Computed values

BaHfN2 (P4/nmm) | DD-r2SCANH with spin-orbit coupling | calculated bandgap 2.53 eV; vs lab value: band gap = 2.17 eV (polycrystal, optical absorption edge)
K₃NaS₂ (Ibam, No. 72) | HSEsol | formation energy per atom -1.14 eV atom⁻¹
Sr₂EuBiO₆ (R3̄, No. 148) | r2SCAN+rVV10 (remark: the magnetic order is undecided) | maximum local moment m_max 5.91 μB | net magnetization 0.46 T | energy gain of the FM state over the most stable alternative spin configuration 1 meV per magnetic atom
half-Heusler ScAuSn (F-43m) | r2SCAN+rVV10 | mass density 8.97 g/cm3 | formation energy with respect to competing phases -158 meV/atom | cohesive energy 4.69 eV atom⁻¹
CoSnWO₆ (P4₂nm, No. 102) | r2SCAN+U | atomic volume 11.4 Å3/atom
YFe₆Al₆ (Immm, No. 71) | r2SCAN | mass density 5.27 g/cm3 | formation energy with respect to competing phases -1 meV/atom | cohesive energy 4.46 eV atom⁻¹ | density of states at the Fermi energy 0.45 per eV per atom
GdScMg₆ (Fm3̄m, No. 225) | r2SCAN | magnetic moment 0.95 μ_B/atom
CsCuWS4 (I-4) | PBE | atomic volume 29.3 Å3/atom
SrNiAl₄ (Cmcm, No. 63) | r2SCAN | bulk modulus 72 GPa
Li2BeH4 (R-3) | DD-RSH-CAM | calculated bandgap 7.55 eV
Eu₃PI₃ (P2₁/m, No. 11) | r2SCAN+rVV10 | calculated bandgap 0.00 eV
Tl₂CuBeF₆ (C2/c, No. 15) | r2SCAN | formation energy per atom -2.40 eV atom⁻¹
KBiF₆ (Fm3̄m, No. 225) | PBE0 | calculated bandgap 6.65 eV
FrFeF₄ (P6̄2m, No. 189) | r2SCAN+U | mass density 5.36 g/cm3 | formation energy with respect to competing phases -26 meV/atom
cubic perovskite RbPbF₃ | HSE06 | calculated bandgap 3.87 eV
ScSI (Pmmn, No. 59) | r2SCAN+D3 | mass density 3.82 g/cm3 | formation energy with respect to competing phases -10 meV/atom
Th₃Fe (Pnma, No. 62) | LDA | mass density 12.65 g/cm3 | density of states at the Fermi energy 1.26 per eV per atom
LiCaPaF₈ (I4̄, No. 82) | HSE06 | calculated smallest direct band-gap energy Eg,dir 6.50 eV
CmTlPb2Po4 (I4/mmm) | r2SCAN | formation energy per atom -0.61 eV atom⁻¹
PtAuSe3 (C2/m) | r2SCAN+rVV10 | formation energy per atom -0.27 eV atom⁻¹
Na₃ScZrSe₅ (Cm, No. 8), gap: HSE06, wavelength: 589, thickness: 500 | r2SCAN | calculated Kane energy EP of the lowest direct interband transition 0.13 eV
Li₃VS₄ (I4̄2m, No. 121) | r2SCAN+rVV10 | mass density 2.06 g/cm3 | formation energy with respect to competing phases 29 meV/atom | cohesive energy 3.99 eV atom⁻¹
CaZrSe2 (P63/mmc) | HSE06 | calculated bandgap 0.46 eV
CsKP₄O₁₁ (C2, No. 5) | r2SCAN | formation energy per atom -2.26 eV atom⁻¹